Formula & Symmetry & Case & Method & Remark & Result & experiment \\
\hline
Mn3SnN & Cmcm & - & r2SCAN & doubtful: it relaxed to a cell whose proportions differ from the given one's by over 8% & ΔE$_{f}$ -0.21 eV/atom & - \\
C3 S2 Ti6 & C2/m & +1% (100) biaxial strain & LDA & - & density of states within about 0.4 eV of the Fermi energy 0.537 states/eV per atom & - \\
Ba2 N1 Ru1 Zn1 & P4/mmm & - & GAM & - & density of states within about 0.2 eV of the Fermi energy 0.618 states/eV per atom; G$_{VRH}$ 25.56 GPa; VRH-averaged elastic modulus E 64.79 GPa; C11 80.43 GPa; C12 6.70 GPa; C13 21.56 GPa & - \\
TiWRu2Si4 & P2/m & on the lattice of TiWNi2Si4 & mBEEF & - & density of states within about 0.2 eV of the Fermi energy 0.592 states/eV per atom & - \\
C2 Ga1 Mo4 Si1 & P$\bar{6}$m2 & - & r2SCAN-L & - & ΔE$_{f}$ -0.13 eV/atom & - \\
C$_{10}$H$_{6}$F$_{2}$AuI$_{4}$N$_{2}$ & P$\bar{1}$ & - & r2SCAN+D3(BJ) & - & ΔE$_{f}$ -0.09 eV/atom & - \\
monoclinic Cu$_{2}$GeS$_{3}$ & - & ε$_{biax}$ = -3% in the (100) plane, all other strains zero & PBEsol & - & conduction-band effective mass 0.10 m₀ & - \\
Ba3 Ca1 Ge2 O8 & P$\bar{3}$m1 & - & HSE06 & doubtful: two programs disagree under PBEsol & average nearest-neighbour interatomic distance 1.963 Å & - \\
Sb2Ga2PAs3 & F-43m & - & BEEF-vdW & - & density of states within about 0.4 eV of the Fermi energy 0.517 states/eV per atom & - \\
Ba1 O3 Zr1 & I4/mcm & - & DD-PBE0 & - & computed band-gap energy 5.05 eV & Ba1 O3 Zr1 (perovskite, Pm-3m): band gap 5.0 eV (powder, optical spectroscopy) \\
Be2 Cd2 Se3 Te1 & C2 & - & GLLB-SC & - & computed lowest direct bandgap 2.655 eV & - \\
Nb1 Pd8 Ti1 & P4/m & - & HISS & - & computed band-gap energy 0.00 eV & - \\
MgCd3O4 & Cmmm & P2/m order & SevenNet-0 (machine-learned potential) & - & atomic volume 12.8 Å3/atom & - \\
ordered MgSe$_{0.8}$Te$_{0.2}$ & I4/mmm & - & PBEsol & doubtful & conduction-band effective mass 0.30 m₀ & - \\
fluorite-type SnO$_{2}$ & - & - & WC & doubtful: the gap is so narrow that the bands may be crossed or inverted & computed lowest direct bandgap 1.540 eV & SnO2 (rutile, P42/mnm): band gap 3.8 eV (powder, UV-vis-NIR diffuse reflectance) \\
Au1 Cl1 S2 & C222$_{1}$ & - & HSE06+D3 & - & atomic volume 25.2 Å3/atom & - \\